Computed values

* monoclinic V₂Ta₂Hf₃O₁₃ in C2/m: PBE net magnetization 0.0 Bohr magnetons per atom
* orthorhombic TiNaCsO₃ in Cmcm: PBE D_calc 4.24 g/cm^3, decomposition energy (negative if stable) 0 meV/atom, cohesive energy 5.15 eV per atom
* tetragonal Ir₂Rh₂Co in P4/nmm: r2SCAN E_f 0.0 eV per atom
* orthorhombic Fe₂CdAg₂S₅ in Cmc2₁: r2SCAN highest magnetic moment on any atom 3.41 Bohr magnetons, volume magnetization μ0M 0.00 T, ferromagnetic stabilization energy relative to the lowest competing magnetic order -468 meV per magnetic atom
* trigonal FeMg₂SrH₈ in P3̄m1, without spin polarization: r2SCAN calculated smallest direct gap 2.37 eV
* trigonal NdLiSe₂ in P3̄m1: r2SCAN+rVV10 D_calc 5.14 g/cm^3, decomposition energy (negative if stable) 62 meV/atom
* MoReFeB2 in Cmmm: PBE D_calc 11.57 g/cm^3, decomposition energy (negative if stable) 41 meV/atom, cohesive energy 6.66 eV per atom, DOS at EF 0.67 per eV per atom
* orthorhombic ordered Cs₀.₅Na₀.₅FeO₂ in Pma2: r2SCAN net magnetization 0.0 Bohr magnetons per atom
* ZrCo3B2 in R-3m: PBE net magnetization 0.0 Bohr magnetons per atom
* rhombohedral Re₂W₄BC₄ in R3̄m, without spin polarization: r2SCAN E_f -0.1 eV per atom
* orthorhombic Ni₅HfO₁₀B₂ in Pnma: r2SCAN+U bulk modulus 180 GPa
* cubic TiMnF₆ in Fm3̄m: r2SCAN highest magnetic moment on any atom 4.21 Bohr magnetons, volume magnetization μ0M 0.00 T, ferromagnetic stabilization energy relative to the lowest competing magnetic order -4 meV per magnetic atom
* tetragonal TlSb₄F₁₃ in I4̄: r2SCAN V/N 17 Å^3/atom [lab value: volume = 16.99 Å³/atom (295 K, diffraction)]
* BaFe2OS2 in Pmmn: r2SCAN calculated smallest direct gap 1.13 eV
* monoclinic BeCa₂F₆ in C2: HSE06 calculated band gap 9.6 eV
* cubic ZnCa₂Ge in Fm3̄m: r2SCAN D_calc 3.81 g/cm^3, decomposition energy (negative if stable) 90 meV/atom, cohesive energy 2.89 eV per atom, DOS at EF 0.15 per eV per atom
* tetragonal InPt₂ScLu in P4₂/mnm, temperature: 1200: PET-MAD max(αa, αb, αc) − min(αa, αb, αc) for 300–1200 K (MD, universal ML potential) 14.2 ppm/K
* MnNiPr₂O₆ double perovskite: r2SCAN (remark: 4f moments left out) net magnetization 0.5 Bohr magnetons per atom [lab value: saturation moment per atom = 0.548 μB (polycrystal, 5 K, magnetisation to 5 T)]
* tetragonal CeSrN₂ in P4/nmm: HSE06 calculated band gap 1.0 eV
* tetragonal Mg₃PoSe₂ in I4̄m2: the RPA on the volume (on PBEsol's orbitals) volume in the random-phase approximation 29.11 Å^3/atom
* orthorhombic AlSeCl in Pmn2₁: r2SCAN+rVV10 V/N 26 Å^3/atom
* trigonal RbSb in P3₁21: r2SCAN+rVV10 D_calc 3.92 g/cm^3, decomposition energy (negative if stable) 74 meV/atom, cohesive energy 2.31 eV per atom [lab value: RbSb (P212121): density = 4.08 g/cm³ (X-ray)]
* ScPd2Zn in Fm-3m: r2SCAN net magnetization 0.0 Bohr magnetons per atom
* GdThGe4 in P6/mmm: r2SCAN E_f -0.5 eV per atom